First-principles data

## Ge$_{2}$Ir [Fm$\bar{3}$m, cubic]
r2SCAN meta-GGA results
volume per atom: 17.3 Å³/atom

## B$_{2}$CaLaPt$_{8}$ [P6/mmm, hexagonal]
r2SCAN meta-GGA results
volume per atom: 16.4 Å³/atom

## N$_{2}$RaSi [Cmce, orthorhombic]
r2SCAN meta-GGA results
volume per atom: 16.2 Å³/atom

## betaII-lithium iron silicate
r2SCAN+U results
volume per atom: 10.3 Å³/atom
experimental value: volume = 10.44 Å³/atom (diffraction)

## Zn3CrN4 [Pmn21]
r2SCAN meta-GGA results
volume per atom: 11.3 Å³/atom

## POBr$_{3}$ (phosphorus oxybromide) [Pnma, orthorhombic]
HSE06+D3 results
volume per atom: 27.3 Å³/atom
experimental value: volume = 29.13 Å³/atom (diffraction)

## PdYZn [Pnma, orthorhombic], no spin
r2SCAN meta-GGA results
volume per atom: 19.4 Å³/atom

## CdSe$_{4}$Zn$_{3}$ [P$\bar{4}$3m, cubic]
r2SCAN+rVV10 results
volume per atom: 23.8 Å³/atom

## Ca2GaGeN [P21/m]
r2SCAN meta-GGA results
volume per atom: 20.2 Å³/atom

## galena (lead(II) sulfide) [Fm$\bar{3}$m, cubic]
r2SCAN meta-GGA results
volume per atom: 26.7 Å³/atom
experimental value: volume = 25.98 Å³/atom (200 K, diffraction)

## FeTi$_{2}$O$_{5}$ (iron dititanate) [Cmcm, orthorhombic]
HSE06 hybrid DFT results
volume per atom: 11.5 Å³/atom
experimental value: volume = 11.62 Å³/atom (diffraction)

## SmPaO4 [I41/amd], no spin
r2SCAN meta-GGA results
volume per atom: 13.3 Å³/atom